Simulation summary

Sn2MgF6 (Pnnm) was studied in GGA-PBE, where its volume equals 21.2 Å³ per atom.
Within r²SCAN, CuLi2O2 (Immm) is found to have a volume of 9.8 Å³ per atom. In the lab, it shows a volume of 9.80 Å³/atom (diffraction).
Within r²SCAN, CsNaZnO2 (C2/c) is found to have a volume of 16.5 Å³ per atom.
Within r²SCAN, Sc2Cl3 (C2/m) is found to have a volume of 23.3 Å³ per atom.
CuTe (Cmcm) was studied in r²SCAN, where its volume equals 24.7 Å³ per atom. In experiments on CuTe (Pmmn), the volume is 22.45 Å³/atom (diffraction).
Within r²SCAN, GaBeAuNb5 (Fmmm) is found to have a volume of 16.5 Å³ per atom.
CsICl2 (P4/mmm) was studied in r2SCAN+rVV10, where its volume equals 41.6 Å³ per atom. When CsICl2 (R-3m) is measured, the volume is 35.27 Å³/atom (diffraction).
Al3O3N (R-3m) was studied in HSE, where its volume equals 9.0 Å³ per atom.
Within r²SCAN, AuTlS2 (P4bm) is found to have a volume of 25.4 Å³ per atom.
FeLiF4 (Cmmm) was studied in PBE0, where its volume equals 11.1 Å³ per atom.
Within r2SCAN+rVV10, CeCs2I4Br2 (I4/mmm) is found to have a volume of 43.0 Å³ per atom.
Within r2SCAN+rVV10, Ga2Mn2Se5 (P-3m1) is found to have a volume of 22.9 Å³ per atom.